First-principles data

1. TlAlO2 (#122): DFT-HSE06 theoretical band gap 3.65 eV
2. NaAlF4 (#63): DFT-HSE06 theoretical band gap 9.23 eV
3. CsZnScSe3 (#63): DFT-r2SCAN theoretical band gap 2.03 eV
4. PbClF (Pnma): DFT-HSE06 theoretical band gap 4.79 eV [observed: PbClF (P4/nmm): band gap 5.2 eV (single crystal, reflection spectroscopy)]
5. SrMgH4 (#36): DFT-HSE06 theoretical band gap 3.66 eV
6. SrBiO2Cl (#107): DFT-HSE06 theoretical band gap 3.13 eV [observed: SrBiO2Cl (Cmcm): band gap 3.5 eV (powder)]
7. GaSi3P (#31): G0W0 with spin-orbit coupling theoretical band gap 1.52 eV
8. Li2PtSe3 (C2/m): DFT-HSE06 theoretical band gap 1.31 eV
9. Rb3GeOS2 (#12): DFT-HSE06 theoretical band gap 3.16 eV
10. NaScAs2O7 (#5): DFT-HSE06 theoretical band gap 5.89 eV
11. CuIn3I4 (I-43m): DFT-HSE06 theoretical band gap 1.38 eV
12. MgTi2B2O2 (#166): DFT-r2SCAN theoretical band gap 0.00 eV
13. half-Heusler VRuSb (F-43m): DFT-HSE06 theoretical band gap 1.16 eV
14. La2O2Te (#139), start: r²SCAN: GW (G0W0 from r2SCAN) theoretical band gap 3.34 eV
15. PbBr2 (#58): r2SCAN+rVV10 theoretical band gap 2.92 eV [observed: PbBr2 (Pnma): optical gap 3.93 eV (8 K, two-photon excitation spectroscopy)]
16. 3R-MoS2 (#160): DFT-HSE06 theoretical band gap 1.43 eV
17. KSn2Br5 (#140): DFT-HSE06 theoretical band gap 2.98 eV
18. LiSrP (Pnma): an optimally tuned hybrid with spin-orbit coupling theoretical band gap 2.15 eV
19. Cu3TaPdTe4 (#215): DFT-r2SCAN theoretical band gap 1.12 eV
20. KNaSe3 (Cmc21): DFT-HSE06 theoretical band gap 1.60 eV
21. Ca2TiSnO6 (#146): DD-r2SCANH with spin-orbit coupling theoretical band gap 5.80 eV
22. Be2(BO3)F (#155): DFT-HSE06 theoretical band gap 8.24 eV
23. SrAuN (#62): DFT-HSE06 theoretical band gap 1.38 eV
24. AgZnF3 (#167): DFT-HSE06 theoretical band gap 3.72 eV
25. BaMg4Ge2 (#136): DFT-r2SCAN theoretical band gap 0.00 eV
26. delafossite AgInO2 (#166): DFT-HSE06 theoretical band gap 1.63 eV [observed: band gap 2.05 eV (3-layer polytype, powder, diffuse reflectance)]
27. InI (#63): an optimally tuned hybrid with spin-orbit coupling theoretical band gap 1.57 eV
28. LaZnPO (#166): DFT-HSE06 theoretical band gap 1.95 eV [observed: LaZnPO (phase not stated): optical gap 1.7 eV (direct allowed; weak absorption tail below 3 eV, assigned with bulk data and calculations, optical absorption)]
29. LiSbP2Se6 (P21): G0W0 with spin-orbit coupling theoretical band gap 2.16 eV
30. Zr2Te4O11Br2 (P-1): DD-r2SCANH with spin-orbit coupling theoretical band gap 4.27 eV
31. Ca4LaO(BO3)3 (#8): DD-r2SCANH with spin-orbit coupling theoretical band gap 7.79 eV
32. TlVO2F2 (#26): DFT-HSE06 theoretical band gap 3.42 eV